v2-sregTM gives AlPtCoTa (Pmma) a calculated bandgap energy of 0.00 eV. SOGGA predicts that TiZnGa (P63/mmc) has a calculated bandgap energy of 0.00 eV. HSE06 predicts that Cd2SiGeN4 (I-4) (3 + 3 superlattice) has a calculated bandgap energy of 2.57 eV. HISS predicts that Zn2CdSeTe2 (C222) has a calculated bandgap energy of 1.14 eV. HSE06 predicts that SnAuCu (I4/mmm) has a calculated bandgap energy of 0.00 eV. HISS predicts that Pt2B (P63/mmc) has a calculated bandgap energy of 0.00 eV. LDA gives ordered In0.5Ga0.25Al0.25Sb0.5As0.5 (Cm) (4 + 4 superlattice) a calculated bandgap energy of 0.00 eV. PBEsol+DMFT predicts that Nb3Hf3Si2 (R32) (1 + 1 superlattice) has a calculated bandgap energy of 0.00 eV. rev-vdW-DF2 gives Ge4SSe3 (Pm) a calculated bandgap energy of 0.76 eV. Experiment gives GeS0.25Se0.75 (alloy, Pnma) a band gap of 1.27 eV (nanostructure, diffuse reflectance). HSE06 gives Pd3Co (I4/mmm) a calculated bandgap energy of 0.00 eV. M08-HX predicts that AgRb2P (Cmcm) has a calculated bandgap energy of 3.27 eV. HSE06 gives ordered Ba0.5Sr0.5CuSi2 (Amm2) (1 + 1 superlattice) a calculated bandgap energy of 0.00 eV. AM05 predicts that GaTiSc (P4/nmm) has a calculated bandgap energy of 0.00 eV. vdW-DF2 predicts that InAgAu2 (Pmmn) has a calculated bandgap energy of 0.00 eV. LAK predicts that ordered Hf0.5Zr0.5SeTe (P3m1) (1 + 1 superlattice) (remark: doubtful: so small a gap may close between the k-points) has a calculated bandgap energy of 0.04 eV. HISS predicts that RhCr2 (Fd-3m) has a calculated bandgap energy of 0.00 eV.